Calculated properties

formula	symmetry	case	theory	remark	result	measured
monoclinic CoSr<sub>2</sub>B<sub>2</sub>O<sub>6</sub>	C2/m, no. 12	-	WC	doubtful: it includes the strain energy of another functional's geometry	ΔE<sub>f</sub> -2.43 eV atom⁻¹	-
monoclinic C<sub>4</sub>H<sub>3</sub>N<sub>3</sub>	Pc, no. 7	+4.5% uniaxial deformation along [001]	N12	doubtful	effective mass of electrons 3.43 m₀	-
hexagonal SnIn	P-6m2, no. 187	-	DFT (LDA)	-	density of electronic states g(E) within roughly 0.2 eV on either side of the Fermi level 0.534 states/eV per atom	-
orthorhombic Ga<sub>3</sub>Hf<sub>2</sub>	Cmcm, no. 63	-	DFT-PBEsol	-	reflectance at 589 nm 49.91 %; real refractive index (589 nm) 3.808; real refractive index (193 nm) 1.278; k at 193 nm 2.670	-
cubic InN	-	-	MS-PBEl	-	volume 15.9 Å³ per atom	InN (P63mc): volume 15.39 Å³/atom (diffraction)
orthorhombic NiPtMoMn	Pmmm, no. 47	at the lattice parameters of VMoPtNi	WC	doubtful	density of electronic states g(E) within roughly 0.2 eV on either side of the Fermi level 0.802 states/eV per atom; mean carrier speed at the Fermi energy 2.584 10⁵ m/s; spin polarization around the Fermi energy -24.35 %; highest spin moment of any atom 2.283 μ_B	-
Sn<sub>3</sub>S<sub>4</sub>Se<sub>2</sub>	-	two-dimensional (2D) nanosheet, both in-plane lattice constants changed by +1.5%	PBEsol+D3	-	CBM depth below vacuum 5.19 eV	-
tetragonal VSc<sub>2</sub>AsO<sub>8</sub>	I-4, no. 82	-	DFT-r2SCAN	doubtful	harmonic average of the effective mass of holes over crystal directions 2.531 m₀	-